According to PBE, GaAlNSb in Pmm2 has a ρ_calc of 5.085 g cm⁻³, an average nearest-neighbour interatomic distance of 2.158 Å, a lattice parameter along the a axis of 3.259 Å, a unit-cell parameter b of 4.049 Å, a lattice constant c of 5.753 Å and a N-site bond length averaged over the 4 nearest neighbours of 2.026 Å.
At the PBEsol level, RuPtNi2Ge4 in Pm (+2.4% (001) biaxial strain, out-of-plane dimension fixed) shows an average nearest-neighbour interatomic distance of 2.432 Å, a minimum first-shell distance around Ni of 2.414 Å and a largest Ni–ligand distance in the first coordination shell of 3.028 Å.
As measured, Ge (Fd-3m) has a bulk modulus of 75 GPa (diamond, single crystal, adiabatic). At the PBEsol level, Ge shows a K_0 of 68 GPa.
At the PBE+D3(BJ) level, Ta2Mo2O11 in R-3m (+0.75% axial strain in the [11-20] direction) (remark: doubtful) shows a directionally averaged hole effective mass (harmonic mean) of 2.309 m_e.
According to PBEsol, SnGe3O8 in Cmmm (-1.2% uniaxial strain along [010]) has an electron effective mass of 0.20 m_e.
At the PBE level, TaAu7 in Im-3m (remark: without LO-TO splitting) shows an ω_max(Γ) of 135 cm^-1.
At the PET-OMAD-S (machine-learned potential) level, Mg5ZnO6 in P31m (under 5 GPa pressure) shows a mean atomic volume of 11.4 Å³/atom.
According to PBEsol, PdNi7Si8 in Cm (biaxially strained by -2% in the (001) plane) has a mean atomic volume of 12.0 Å³/atom.
According to PBEsol, ordered Sn0.25Ge0.625Si0.125 in P3m1 (+2.4% shear deformation between [0001] and [11-20]) has a calculated band-gap energy of 0.00 eV.
Experiment gives unstrained MnPt (P4/mmm) an ordered moment of 4.3 μB (powder, for Mn, 295 K, neutron diffraction). According to RPBE, MnPt in P4/mmm (biaxially strained by +2% in the (001) plane) (remark: doubtful: the run may have ended in a false, metastable or unconverged electronic or spin state) has an average DOS within approximately ±0.4 eV of the Fermi level of 0.502 states/eV per atom and a maximum local spin moment of 3.511 μ_B.
At the GFN1-xTB (tight binding) level, TaSi3C4 in P3m1 (-1.5% axial strain in the [11-20] direction) shows an average DOS within approximately ±0.4 eV of the Fermi level of 0.270 states/eV per atom.
At the PBEsol level, BaWP2O8 in C2/m shows an E_form of -2.38 eV/atom.
According to PBEsol, ordered Ga0.25Al0.75N in P-43m (biaxially strained by +0.8% in the (001) plane) has a lowest optical phonon frequency at Γ (imaginary shown as negative) of 242.7 cm^-1, a direction-averaged optical dielectric constant of 4.924, an orientationally averaged refractive index in the long-wavelength limit of 2.219 and a birefringence n_∥ − n_⊥ relative to the optic axis of 0.002.
At the WC level, double perovskite Ba2ZnWO6 shows an electron effective mass of 1.41 m_e.
According to LDA, ordered Mg0.5Cd0.5Te in R-3m (remark: doubtful) has an average DOS within approximately ±0.2 eV of the Fermi level of 0.248 states/eV per atom.
At the MACE-MPA-0 (machine-learned potential) level, Ga2NP in P-4m2 shows a mean atomic volume of 16.1 Å³/atom.